Simulation summary

Hf2SnS3Se3 [P3m1], +3% (0001) biaxial strain, out-of-plane dimension fixed
functional: HSE06+D3(BJ)
computed smallest direct gap: 1.972 eV
energy relative to the unstrained cell: 20.10 meV/atom
mean in-plane stress, positive in tension: 4.611 GPa

RbRhTe2 [R-3m]
functional: DFT (r2SCAN)
computed smallest direct gap: 0.912 eV

Ca3Cu2Zn2P4 [P-3m1]
functional: hybrid DFT (HSE06)
computed smallest direct gap: 1.110 eV

ordered Cd0.125Hg0.5Zn0.375S [R3m]
functional: hybrid DFT (HSE06)
computed smallest direct gap: 1.166 eV
hole mass (harmonic mean over directions): 0.336 m_e

SrYAgSe3 [Cmcm]
functional: DD-r²SCANH
computed smallest direct gap: 2.821 eV

K2PtTe2 [Cmc21]
functional: PBE0-1/3+SOC
computed smallest direct gap: 3.316 eV

ordered Ga0.6Al0.4P0.6As0.4 [R3m]
functional: MGGAC
computed smallest direct gap: 2.443 eV

AgPN2 [I-42d], at 16 GPa
functional: DFT (PBEsol)
computed smallest direct gap: 2.942 eV

AgAlS2 [P3m1], -0.8% equibiaxial strain in (11-20)
functional: DFT (r2SCAN)
computed smallest direct gap: 2.490 eV
experimental value: unstrained AgAlS2 (I-42d): band gap 3.19 eV (single crystal, 300 K, thermoreflectance)

BaBO3 [P1]
functional: AM05
computed smallest direct gap: 4.083 eV

SrWO4 [P2/c]
functional: DD-RSH-CAM
computed smallest direct gap: 6.248 eV

InGa2P3 [P3m1], +1.6% equibiaxial strain in (0001)
functional: DD-PBE0
computed smallest direct gap: 1.366 eV

In2GaAl2P5 [I-4m2]
functional: vdW-DF-cx
computed smallest direct gap: 1.464 eV

ordered In0.5Ga0.5SeI [Cm], -1.5% equibiaxial strain in (010)
functional: HSE06+D3(BJ)
computed smallest direct gap: 1.948 eV
energy relative to the unstrained cell: 1.846 meV/atom
mean in-plane stress, positive in tension: -0.666 GPa

Ca2SbN3 [C2/c]
functional: r²SCAN+D3(BJ)-ATM
computed smallest direct gap: 1.757 eV

hexagonal LiO [P63/mmc], +1.6% (0001) biaxial strain, out-of-plane dimension fixed
functional: DD-RSH-CAM
computed smallest direct gap: 7.026 eV
experimental value: unstrained LiO (P63/mmc): optical gap 3.0 eV (powder, 295 K, UV/Vis diffuse reflectance)

Al4PAsSb2 [R3m], +1.2% shear strain between [1-100] and [11-20]
functional: hybrid DFT (HSE06)
computed smallest direct gap: 1.165 eV
energy relative to the unstrained cell: 0.474 meV/atom
shear stress: 0.499 GPa

BaSrCu2S2F2 [P4mm]
functional: r²SCAN+D4
computed smallest direct gap: 2.023 eV

GeSi5 [I-4m2], -1.6% axial strain in the [001] direction
functional: hybrid DFT (HSE06)
computed smallest direct gap: 0.969 eV

ordered GaTe0.5S0.5 [P63mc]
functional: v2-sregTM
computed smallest direct gap: 0.965 eV

Li3Bi [P63/mmc], on the lattice of Li3Sb
functional: rev-vdW-DF2
computed smallest direct gap: 1.145 eV

CaPbTe2 [P4/mmm], keeping the CaSnTe2 lattice
functional: ωB97X
computed smallest direct gap: 5.040 eV

ordered Mg0.4Cd0.6S [R3m], at p = 2 GPa
functional: rev-vdW-DF2
computed smallest direct gap: 1.613 eV

In3Al3PSb5 [P3m1], keeping the In3Al3PAs5 lattice
functional: hybrid DFT (HSE06)
computed smallest direct gap: 0.428 eV

Ba3SnS4 [Pmm2], at p = 2 GPa
functional: PBEsol+D3(BJ)
computed smallest direct gap: 1.224 eV

wurtzite CdS [P63mc], at p = 1.5 GPa
functional: hybrid DFT (HSE06)
computed smallest direct gap: 2.045 eV
experimental value: CdS (wurtzite, P63mc) at ambient pressure: band gap 2.45 eV (direct)

Sr2SiSe5 [Cm]
functional: HISS
computed smallest direct gap: 2.190 eV
hole mass (harmonic mean over directions): 0.657 m_e

CaAlGa3O7 [P1], +2% axial strain in the [010] direction
functional: DD-RSH-CAM
computed smallest direct gap: 6.962 eV

GeSiN2O [Cm]
functional: DD-r²SCANH
computed smallest direct gap: 6.975 eV

CaCd2Zn2Te5 [R3m]
functional: vdW-DF-cx
computed smallest direct gap: 0.810 eV

ordered CaAs0.5P3.5 [P1]
functional: SOGGA11-X
computed smallest direct gap: 3.210 eV

MgPbAsP [I212121]
functional: AK13
computed smallest direct gap: 0.909 eV